DFT results

compound	space group	system	method	remark	result	measured
GeSi₂	P3m1, trigonal	+2.4% [0001] uniaxial strain, lateral dimensions fixed	DFT-HSE06	-	calculated band gap 1.08 eV	-
CuAu-ordered copper indium sulfide	-	under biaxial strain of -1.5% in the (110) plane	DFT-HSE06	-	strain normal to the (110) plane 1.904 %	-
GaB₂N₂P	I4̄m2, tetragonal	-	PBE0	-	calculated band gap 2.68 eV	-
BaSrCu₄	Immm, orthorhombic	-	DFT-PBEsol	-	density of states within about 0.2 eV of the Fermi level 0.409 states/eV per atom; shear modulus (Hill average) 23.28 GPa; Young's modulus (Hill average) 60.37 GPa; Poisson's ratio (Hill average) 0.297; longitudinal speed of sound in a polycrystal 3.682 km/s; transverse speed of sound in a polycrystal 1.980 km/s	-
K₂MnI₅Br	I4mm, tetragonal	-	PBEsol+DMFT	-	calculated band gap 0.41 eV	-
dimanganese boride (Mn₂B)	I4/mcm, tetragonal	-	HSEsol	-	calculated band gap 0.00 eV	Mn2B (phase not stated): band gap 0 eV (a metal, no gap)
AgInC₄N₄	P4̄3m, cubic	-	DD-RSH-CAM	-	calculated band gap 9.18 eV	-
CaNiPb	P4/nmm, tetragonal	-	DFT-r2SCAN	without LO-TO splitting	highest zone-center phonon frequency 178 cm-1	-
molybdenum dioxide (MoO₂)	R3m, rhombohedral	-	SOGGA11-X	-	calculated band gap 2.58 eV	-
ZrPtZn₂	F4̄3m, cubic	-	vdW-DF3-opt1	-	density of states within about 0.2 eV of the Fermi level 0.418 states/eV per atom; mean Fermi velocity 3.625 10⁵ m/s	-
Cu₂ZnI₄	I4̄2m, tetragonal	-	DFT (LDA)	without LO-TO splitting	highest zone-center phonon frequency 184 cm-1	-
Ba₃SrTa₂O₉	P3̄m1, trigonal	under biaxial strain of -1.2% in the (101̄0) plane	PET-OMat-S (machine-learned potential)	-	volume 15.8 Å³/atom	unstrained Ba3SrTa2O9 (P63/mmc): volume 16.34 Å³/atom (diffraction)
cadmium metastannate (CdSnO₃)	R3c, rhombohedral	-	PET-OMat-S (machine-learned potential)	-	bulk modulus 145 GPa	CdSnO3 (phase not stated): bulk modulus 185 GPa
Sr₈RuRh₃	Pm3̄m, cubic	-	DFT-r2SCAN	-	bulk modulus 34 GPa	-
BaIn₂AgZn	I4mm, tetragonal	same cell size and shape as BaMg₂AgZn	DFT (LDA)	-	density of states within about 0.2 eV of the Fermi level 0.533 states/eV per atom	-
GeAsSe	Pnna, orthorhombic	-	rVV10	-	lowest optical phonon at the zone centre (negative if imaginary) 25.02 cm⁻¹	-